DFT results

## sodium tin arsenide NaSn2As2 (R-3m)
r²SCAN, from the Fermi surface results
mean plasma frequency in r2SCAN: 2.68 eV

## hexagonal C40 titanium disilicide
DFT (r2SCAN) results
width of the hyperbolic range of photon energy: 0.00 eV
chroma C*: 5
lightness L*: 73
redness a*: 4
yellowness b*: 3
least plasma energy over polarisations: 4.39 eV

## anhydrous calcium sulfate (I-42m)
a learned potential, harmonic, on a structure that the potential relaxed and DFT didn't results
lowest optical phonon at Γ (negative if imaginary) by a learned potential: 173 cm⁻¹
highest phonon at Γ without the LO shift by a learned potential: 1129 cm⁻¹
lowest phonon among the waves that double the cell (negative if imaginary) by a learned potential: 77 cm⁻¹
most imaginary phonon (negative, or 0 if there is none) by a learned potential: 0 cm⁻¹
top of the phonon spectrum by a learned potential: 1239 cm⁻¹
mean phonon frequency by a learned potential: 502 cm⁻¹
measured: CaSO4 (Cmcm): highest zone-centre phonon 1160 cm⁻¹ (Raman)

## PdAu2SiSe4 (Ibam)
r²SCAN+rVV10 results
formation energy: -0.29 eV/atom